DFT results

compound & symmetry & case & observed & method & remark & result \\
\hline
Sc2Pb & - & (10-10) film, about 9 Å thick & - & WC & - & work function 3.63 eV \\
C49 titanium disilicide & - & - & TiSi2 (Fddd): formation enthalpy = -160 kJ/mol (mass spectrometry) & DFT (PBE) & - & ΔEf -0.57 eV per atom \\
orthorhombic BaAg2TiSe4 & I222 & (001) surface, 4.2 Å film & - & PET-MAD-S 1.6 (machine-learned potential) & - & surface energy σ 0.33 J m-2 \\
hexagonal LaCuSi & P63/mmc & substitutional lead impurity at the silicon site (Pb_Si), 1 in 8 & - & DFT (PBEsol) & - & density of states within about 0.4 eV of the Fermi energy 0.608 states/eV per atom \\
orthorhombic calcium iodide (CaI2) & Pnnm & (001) surface, 4.5 Å film & - & DFT (PBEsol) & - & IP 6.78 eV \\
orthorhombic CdMg3SeTe3 & Pmm2 & - & - & DFT (PBEsol) & - & bulk modulus B0 40 GPa \\
wurtzite GaN & P63mc & S substituting for N, under -0.75% of biaxial strain in the (0001) plane, 1 in 18 & - & DFT-LDA & doubtful: it includes the strain energy of another functional's geometry & substitution energy 2.89 eV \\
tetragonal Pb2SnS2Te & I4mm & - & - & PBEsol0 & - & calculated band gap 1.87 eV \\
GeSb2Se2Te2 & R3m & - & - & DFT-LDA & - & calculated Eg^dir 0.386 eV \\
trigonal Ga6P5N & P31m & - & - & DFT (PBE) & doubtful & static dielectric constant κ 13.3 \\
orthorhombic Hf2CSi & Pmn21 & substitutional bismuth impurity at the silicon site (Bi_Si), 1 in 8 & - & optB88-vdW & - & density of states within about 0.4 eV of the Fermi energy 0.468 states/eV per atom \\
Y4AgHg2In & R-3m & (11-20) surface, 5.2 Å film & - & r2SCAN meta-GGA & doubtful & density of states within about 0.2 eV of the Fermi energy 1.133 states/eV per atom \\